DFT results

compound; symmetry; system; experimental value; method; volume [Å³ per atom]
SrCu2SiS4; I-42m, tetragonal; -; -; SevenNet-0 (machine-learned potential); 20
Cd5HgS4Te2; P3m1, trigonal; -; -; PBEsol; 28
Ta4CuAl3; P3m1, trigonal; -; -; EAM (force field); 17
ZnCdHgSe2Te; Cm, monoclinic; -; -; Stillinger-Weber (force field); 28
NiAgCu2; I-4m2; -; -; r2SCAN+rVV10; 12
AgAlSnS4; I-4, tetragonal; -; -; PBEsol; 23
CaLaZnIn; Imm2; -; -; HSE06; 28
Hf2ZrZn3Al6; C2/m, monoclinic; -; -; PBEsol; 16
Hg2Zn3S2Te3; R3m; -1% biaxial strain in the (10-10) plane; -; HSE06; 27
HgTe; P42/mnm, tetragonal; ε_biax = +0.5% in the (001) plane; unstrained HgTe (F-43m): volume = 33.85 Å³/atom (diffraction); SevenNet-0 (machine-learned potential); 39
half-Heusler MgPtSb; -; ε_biax = -1% in the (110) plane; -; LAK; 21
L10 IrMn; -; -; volume = 13.53 Å³/atom (diffraction); r2SCAN; 14
Ir2SbAsTe2; Pm; -; -; HISS; 21
MgAl8; I4/mmm, tetragonal; -; -; HSE06; 17
RbLiZrF6; P312, trigonal; -; -; PBEsol+U; 17
Mg2GeO4; Fd-3m; +1.5% uniaxial strain along [001]; unstrained Mg2GeO4 (Fd-3m): volume = 10.01 Å³/atom (diffraction); PBEsol; 10
Bi3Sb2Te; P-3m1; -; -; SCAN; 32
W2AuPd3; Pmm2, orthorhombic; -; -; CHGNet 0.3.0 (machine-learned potential); 16
AgSbF6; R-3; at 12 GPa; AgSbF6 (Ia-3) at ambient pressure: volume = 14.93 Å³/atom (diffraction); LDA; 11
InAl4PAs4; R3m, rhombohedral; -; -; AM05; 23
Ag2InAlS2Se2; C2, monoclinic; -; -; MACE-MPA-0+D3(BJ) (machine-learned potential); 24
Pb3CdSe4; C2/m; -2.25% biaxial strain in the (010) plane; -; LDA; 26
Rb2CdGeSe4; I-42m, tetragonal; -; -; optB88-vdW; 30
Rb2ZrCl2I4; C2/m, monoclinic; -; -; r2SCAN+SOC; 39
YAg2In; Fm-3m, cubic; -; volume = 20.66 Å³/atom (diffraction); HISS; 21
TiMoReS6; Cm; at 3 GPa; -; rVV10; 18
LiGaS2; I-42d, tetragonal; -; LiGaS2 (Pna21): volume = 20.01 Å³/atom (diffraction); r2SCAN; 20
stannite Cu2HgGeS4; -; ε_biax = -1% in the (110) plane; unstrained Cu2HgGeS4 (I-42m): volume = 19.84 Å³/atom (diffraction); PBEsol; 19
ZrNi2As2; P-3m1, trigonal; -; -; HSE06; 16
Ge5SSeTe3; Cm, monoclinic; ε_biax = -2% in the (001) plane; -; PBEsol; 23
ordered Ga0.75Al0.25Sb; Amm2, orthorhombic; -; -; LDA; 28
Ba2ZnCdSn2; C2/m, monoclinic; -; -; HISS; 33